At the DFT-PBE level, GePb3 in P-4m2, tetragonal (pressure: 3 GPa) shows an a-axis length of 4.620 Å, a length of lattice vector c of 6.645 Å, a D_calc of 8.127 g/cc, an average nearest-neighbor distance of 2.802 Å, a min. Ge–1NN distance of 2.756 Å and a largest Ge–ligand distance in the first coordination shell of 2.756 Å. According to DFT-PBEsol, an ultrathin sheet of Sn3GeSSe7 has an a-axis length of 3.726 Å, a cell length b of 12.88 Å, an average nearest-neighbor distance of 2.609 Å, a thickness t measured between outermost atomic centres of 3.301 Å, a min. S–1NN distance of 2.412 Å and a largest S–ligand distance in the first coordination shell of 2.593 Å. At the DFT-PBE level, TaWN2 in Pmm2, orthorhombic (+3% isotropic strain within the (100) plane) shows an a-axis length of 2.843 Å, a cell length b of 3.000 Å, a length of lattice vector c of 5.194 Å, a D_calc of 14.73 g/cc, an average nearest-neighbor distance of 2.238 Å and a min. W–1NN distance of 2.234 Å. At the PBE+U level, pyrochlore Y2Mn2O7 shows an a-axis length of 10.02 Å. When it is measured, a = 9.913 Å. According to DFT (r2SCAN), Ga2Al2SbPAs2 in Aem2, orthorhombic (-3% isotropic strain within the (010) plane) has an a-axis length of 7.877 Å, a cell length b of 8.280 Å, a length of lattice vector c of 11.12 Å, a D_calc of 4.543 g/cc, an average nearest-neighbor distance of 2.404 Å and a min. Ga–1NN distance of 2.402 Å. At the DFT-PBEsol level, α-BiNbO4 shows an a-axis length of 5.693 Å, a cell length b of 11.66 Å, a length of lattice vector c of 4.992 Å, a D_calc of 7.334 g/cc, an average nearest-neighbor distance of 1.950 Å and a min. Bi–1NN distance of 2.150 Å. Measurements on BiNbO4 (Pnna) find a = 5.683, b = 11.717, c = 4.985 Å (diffraction, on the paper's own axes). Measurements on BiNbO4 (phase not stated) find a density of 7.297 g/cm³ (from XRD lattice parameters). According to DFT-PBE, TiSiC2 in P63mc, hexagonal (-1.5% axial strain in the [0001] direction) has an a-axis length of 3.202 Å, a length of lattice vector c of 10.56 Å, a D_calc of 3.540 g/cc, an average nearest-neighbor distance of 1.931 Å, a min. Ti–1NN distance of 2.001 Å and a largest Ti–ligand distance in the first coordination shell of 2.061 Å. According to DFT-PBEsol, cubic perovskite YAlO3 (pressure: 2.5 GPa) has an a-axis length of 3.669 Å, a D_calc of 5.509 g/cc and an average nearest-neighbor distance of 1.987 Å. As measured, YAlO3 (perovskite, Pnma) at ambient pressure has a density of 5.37 g/cm³ (single crystal). At the DFT-PBE level, MgZn2O3 in Cm, monoclinic (-1% isotropic strain within the (010) plane) shows an a-axis length of 11.82 Å, a cell length b of 3.332 Å, a length of lattice vector c of 7.667 Å, a D_calc of 4.606 g/cc, an average nearest-neighbor distance of 1.988 Å and a min. O–1NN distance of 1.976 Å. According to DFT-PBE, β1-NiZn has an a-axis length of 2.711 Å, a length of lattice vector c of 3.293 Å, a D_calc of 8.514 g/cc, an average nearest-neighbor distance of 2.527 Å, a min. Ni–1NN distance of 2.527 Å and a largest Ni–ligand distance in the first coordination shell of 2.711 Å. In experiments on it, a = 2.747, c = 3.19 Å (β1, CuAu (L1_0) type, at 50 at.% Ni, X-ray diffraction). According to DFT-PBEsol, SiSn in Fmmm, orthorhombic (-2.4% isotropic strain within the (010) plane) has an a-axis length of 4.032 Å, a cell length b of 10.17 Å, a length of lattice vector c of 10.73 Å, a D_calc of 4.433 g/cc, an average nearest-neighbor distance of 2.488 Å and a min. Sn–1NN distance of 2.599 Å. At the DFT-PBE level, TaVSi in Pnma shows an a-axis length of 6.570 Å, a cell length b of 3.397 Å and a length of lattice vector c of 7.905 Å. At the rev-vdW-DF2 level, Ni2Cl3Br in C2/m (+3% biaxial strain in the (001) plane) shows an a-axis length of 12.46 Å, a cell length b of 7.204 Å, a length of lattice vector c of 6.019 Å, a D_calc of 3.939 g/cc, an average nearest-neighbor distance of 2.437 Å and a min. Ni–1NN distance of 2.416 Å. According to DFT-PBE, rutile-type IrO2 has an a-axis length of 4.540 Å, a length of lattice vector c of 3.190 Å, a D_calc of 11.32 g/cc, an average nearest-neighbor distance of 1.981 Å, a min. O–1NN distance of 1.981 Å and a largest O–ligand distance in the first coordination shell of 2.014 Å. Experiment gives it a = 4.499, c = 3.146 Å (rutile) and a density of 11.7 g/cm³. At the DFT-PBEsol level, HfZrGe2O8 in I-4 (+0.75% biaxial strain in the (001) plane) shows an a-axis length of 4.896 Å, a length of lattice vector c of 10.44 Å, a D_calc of 7.205 g/cc, an average nearest-neighbor distance of 1.846 Å, a min. Hf–1NN distance of 2.139 Å and a largest Hf–ligand distance in the first coordination shell of 2.242 Å. According to DFT (r2SCAN), CdHgZn2S4 in Cm, monoclinic (pressure: 6 GPa) has an a-axis length of 14.61 Å, a cell length b of 3.848 Å, a length of lattice vector c of 6.651 Å, a D_calc of 5.701 g/cc, an average nearest-neighbor distance of 2.325 Å and a min. Hg–1NN distance of 2.439 Å.